DFT results

1. MgRuCoSi (F-43m): DFT-PBEsol Θ$_D$ (elastic) 525.5 K
2. ordered Cs$_{0.5}$Rb$_{0.5}$AuSe (Amm2, orthorhombic): GW (G₀W₀@r2SCAN) computed energy band gap 3.2 eV
3. Y5Ag (P4/mmm): DFT (r2SCAN) V/N 30 Å3/atom
4. ordered YHf$_{0.5}$Zr$_{0.5}$Sb (Immm, orthorhombic): WC near-Fermi-level density of states (DOS, window half-width ≈ 0.4 eV) 0.905 states/eV per atom, ΔH$_{mix}$ relative to YZrSb (I4/mmm) and YHfSb (I4/mmm) 1.465 meV per atom
5. Ba$_2$Mg$_3$O$_5$ (Immm, orthorhombic): DFT-PBEsol enthalpy of formation -2.6 eV atom⁻¹
6. Ni$_4$Au (C2/m, monoclinic): DFT-PBEsol near-Fermi-level density of states (DOS, window half-width ≈ 0.4 eV) 1.427 states/eV per atom, electron spin polarization in an energy window around E$_F$ -64.57 %, highest phonon frequency at q = 0 for the cell used in the calculation 292.4 1/cm, maximum site-projected spin moment 0.691 Bohr magnetons
7. tetragonal SrCuO$_2$, +1.2% uniaxial strain along [110]: DFT-PBEsol computed energy band gap 0.0 eV [observed: unstrained SrCuO2 (Cmcm): band gap = 1.42 eV (single crystal, 300 K, polarized absorption)]
8. MgCd$_2$O$_3$ (P$\bar{3}$m1, trigonal), +1.5% biaxial strain in the (0001) plane: N12 computed energy band gap 0.8 eV
9. Ag3VTe4 (P-43m): rev-vdW-DF2 lowest optical-branch frequency at the BZ center (negative for an imaginary mode) 36.19 1/cm
10. ZrSi$_3$C$_4$ (Amm2, orthorhombic): MVS computed energy band gap 1.2 eV
11. Cs$_2$GeP$_2$ (Ibam, orthorhombic): MS-PBEl computed energy band gap 1.7 eV
12. Ca$_2$InCuP$_2$ (P$\bar{6}$m2, hexagonal): vdW-DF2 (remark: doubtful: it relaxed to a cell whose proportions differ from the given one's by over 8%) enthalpy of formation -0.5 eV atom⁻¹
13. ZrAuGa (F$\bar{4}$3m, cubic), +1.5% uniaxial strain along [001]: DFT-PBEsol ΔE vs. the undeformed cell 1.339 meV per atom, uniaxial stress (+ tensile, − compressive) 1.475 GPa
14. Co2NiCu3Sn6 (R-3), at 4 GPa: DFT (r2SCAN) near-Fermi-level density of states (DOS, window half-width ≈ 0.4 eV) 0.505 states/eV per atom
15. MoAl$_5$ (P$\bar{6}$2m, hexagonal): DFT-PBEsol near-Fermi-level density of states (DOS, window half-width ≈ 0.2 eV) 0.586 states/eV per atom, Voigt–Reuss–Hill shear modulus 52.16 GPa, Young's modulus (Voigt–Reuss–Hill average) 136.7 GPa, elastic constant C$_{11}$ 212.1 GPa, elastic constant C$_{12}$ 82.64 GPa, elastic constant C$_{13}$ 79.62 GPa
16. ordered Hf$_{0.5}$Zr$_{0.5}$As$_{0.5}$P$_{0.5}$ (R3m, rhombohedral): PET-OMAD-S (machine-learned potential) V/N 19 Å3/atom